| Compound | Symmetry | Theory | Result | measured |
|---|---|---|---|---|
| CrGa2Ir | Fm-3m | r2SCAN + spin-orbit coupling | Cr orbital magnetic moment (spin quantization axis along a) 0.016 μB; Ga orbital magnetic moment (spin quantization axis along a) 0.003 μB | - |
| Cl4Cu2FrLi | I222 | r2SCAN+rVV10 shifted to the HSE06 gap | photon energy at which the direct absorption coefficient reaches 1 μm⁻¹ 4.85 eV; calculated absorption edge offset above Eg 0.92 eV; photon energy at which the direct absorption coefficient reaches 10 μm⁻¹ 5.12 eV; absorption coefficient at 589 nm from direct transitions 0.00 per μm; ideal solar conversion efficiency of a 0.5 micron thick PV cell without phonon-assisted absorption 0.0 % | - |
| Gd2MoO6 | I-42m | HSE06 | calculated direct gap Eg^dir 5.20 eV | Gd2MoO6 (C2/c): band gap = 3.28 eV (powder, absorption edge from reflection spectrum) |
| Ca2P4PaSc | P2/m | r2SCAN shifted to the HSE06 gap | refractive index (589 nm, nearly ⊥ ab plane) 3.54; n(589 nm) at 6° from the a axis 4.04; refractive index at 589 nm for light polarized along b 3.83 | - |
| Rh5Sb5Ta4 | I-4 | r2SCAN | ΔHf -0.57 eV atom⁻¹ | - |
| Hf2Pt9Ti | P4/mmm | r2SCAN | elastic stiffness C11 379 GPa; elastic stiffness C12 192 GPa; elastic stiffness C13 191 GPa; elastic stiffness C33 378 GPa; elastic stiffness C44 139 GPa; elastic stiffness C66 141 GPa | - |
| BaAgTe2 | P4/nmm | r2SCAN+rVV10 | volume-normalised absorption cross-section of a small spherical particle in water over 400–700 nm 6.8 μm²/μm³; volume-normalised absorption cross-section of a small spherical particle in water over 700–1350 nm 21 μm²/μm³ | - |
| K3V3O8 | P-3m1 | r2SCAN+U | K 3p electron count per atom (filled states) 6.0; centre of gravity of the occupied K 3p states with respect to the top of the valence band -12.89 eV; V 3d electron count per atom (filled states) 3.0; centre of gravity of the occupied V 3d states with respect to the top of the valence band -4.02 eV; O 2p electron count per atom (filled states) 4.9; centre of gravity of the occupied O 2p states with respect to the top of the valence band -3.59 eV | - |
| K4O5U | P-1 | r2SCAN | effective mass of holes at 20° to the ac-plane normal 4.7 m_e; hole effective mass at 28° from [101] 16 m_e; hole effective mass at 18° from [10−1] 42 m_e | - |
| LiO2Ru | Pnnm | r2SCAN | interband part of Im ε(ω) at a photon energy of 3 eV 5.2; interband part of Im ε(ω) at a photon energy of 5 eV 2.9 | - |
| strontium zirconium trioxide (SrZrO3) | Cmcm | r2SCAN shifted to the HSE06 gap | refractive index in the long-wavelength limit 1.98; optical dielectric constant 3.94; 589 nm refractive index 2.02; long-wavelength birefringence 0.011; refractive-index anisotropy at 589 nm 0.011; Abbe coefficient 37 | - |
| α-salt of tartar | - | HSE06 | calculated energy gap 5.23 eV | - |
| CrGa2Ir4Mn | P4/mmm | r2SCAN | magnetic moment per atom 0.75 Bohr magnetons per atom | - |
| FeNi9Ga2 | P4/mmm | r2SCAN | magnetic moment per atom 0.61 Bohr magnetons per atom | - |
| CuC6O6S2F4·6H2O | P-1 | r2SCAN+rVV10 | B/G 2.45; speed of longitudinal sound waves 3.60 km/s; speed of sound (transverse waves) 1.85 km/s; average sound speed v_avg 2.07 km/s; Debye characteristic temperature 289 K; κL,min 0.89 W/(m·K) | - |
| Fe7Ir | I4/mmm | r2SCAN | DOS(EF) 0.59 per eV per atom | - |
| Ag2F8Zn3 | C2/m | r2SCAN | average partial charge on silver by Bader partitioning 0.79 e; average partial charge on zinc by Bader partitioning 1.50 e; average partial charge on fluorine by Bader partitioning -0.76 e | - |
| HfNiAs2 | P4/nmm | HSE06 | calculated energy gap 0.00 eV | - |
| In9La2Mg | P4/mmm | r2SCAN | perceptual lightness L* 90; CIELAB a* 1; CIELAB b* 2; chroma C* 2 | - |
| Bi3CrSe6 | P2_1/m | r2SCAN+rVV10 | ΔHf -0.49 eV atom⁻¹ | - |
| La7Sr | Immm | r2SCAN | average Bader volume of Sr 27.9 Å³; average Bader volume of La 42.6 Å³ | - |
| In2LaNi4Y | Pmm2 | r2SCAN | ε1 at 633 nm -2.0; imaginary permittivity ε″ at 633 nm 17 | - |
| Cu7Ag | C2/m | r2SCAN | unscreened Drude plasma energy 8.63 eV; lowest of the three principal unscreened plasma energies 8.40 eV; plasmonic figure of merit −ε′/ε″ at 633 nm 1.4; solar absorptance of an opaque sample 18 %; visible light transmittance of a 10 nm film 41 %; average imaginary part of the interband relative permittivity (800–2500 nm) 1.8 | - |
| Ba2CrInTe5 | Cmc2_1 | r2SCAN+rVV10 | Ba 5p electron count per atom (filled states) 6.0; centre of gravity of the occupied Ba 5p states with respect to the top of the valence band -13.36 eV; In 5s electron count per atom (filled states) 1.1; centre of gravity of the occupied In 5s states with respect to the top of the valence band -6.50 eV; In 5p electron count per atom (filled states) 1.8; Cr 3d electron count per atom (filled states) 4.7 | - |
| NiPt2Sc3 | P-3m1 | r2SCAN | Drude plasma frequency 5.47 eV; √⟨v_F²⟩ 5.80 ×10⁵ m/s; bulk resistivity × electron mean free path 9.92 ×10⁻¹⁶ Ω m²; minimum plasma energy ħω_p 5.40 eV; maximum plasma energy ħω_p 5.51 eV; ρ × λ (best axis) 9.77 ×10⁻¹⁶ Ω m² | - |
| CuF9K3Ni2 | C2/m | r2SCAN+U | average Bader volume of K 17.3 Å³; average Bader volume of Cu 8.5 Å³; average Bader volume of Ni 8.5 Å³; average Bader volume of F 13.0 Å³ | - |
| Au4Ba2Ge3Sn | P-4m2 | r2SCAN | first-neighbor distance r(Au–Ge) 2.62 Å; first-neighbor distance r(Au–Sn) 2.77 Å; first-neighbor distance r(Ba–Au) 3.51 Å | - |
| Ca2PdSr | Pnma | r2SCAN | interband part of Im ε(ω) at a photon energy of 0.5 eV 93; interband part of Im ε(ω) at a photon energy of 0.75 eV 45; interband part of Im ε(ω) at a photon energy of 1 eV 25; interband part of Im ε(ω) at a photon energy of 1.25 eV 19; interband part of Im ε(ω) at a photon energy of 1.5 eV 14; interband part of Im ε(ω) at a photon energy of 2 eV 6.3 | - |
| Nb2RhSi2 | P4/mbm | r2SCAN | Nb 4d electron count per atom (filled states) 4.4; mean energy of the filled niobium 4d states measured from the Fermi level -2.73 eV; Rh 4d electron count per atom (filled states) 8.3; mean energy of the filled rhodium 4d states measured from the Fermi level -3.17 eV; Si 3p electron count per atom (filled states) 2.7; mean energy of the filled silicon 3p states measured from the Fermi level -4.29 eV | - |
| NpS2Br2 | C2/m | r2SCAN+rVV10 | intralayer electron effective mass 19 m_e; electron DOS mass mde 9.9 m_e; effective density of states in the conduction band at 300 K 7.9e+20 cm^-3; CB1–CB2 separation within the CBM spin channel 0.00 eV; hole effective mass mh* 9.9 m_e; effective hole mass in the layer plane 16 m_e | - |
| Ga2O5Ti | C2/c | r2SCAN | Vzz at the Ga nucleus -1.82 ×10²¹ V/m²; asymmetry parameter of the electric field gradient at Ga 0.71; abs(CQ) for Ga 7.51 MHz; position of the highest-frequency peak in the gallium NQR spectrum 4.06 MHz; Vzz at the Ti nucleus 3.68 ×10²¹ V/m²; asymmetry parameter of the electric field gradient at Ti 0.84 | - |
| La5Si2Te2 | Cmce | r2SCAN+rVV10 | magnetic moment per atom 0.00 Bohr magnetons per atom | - |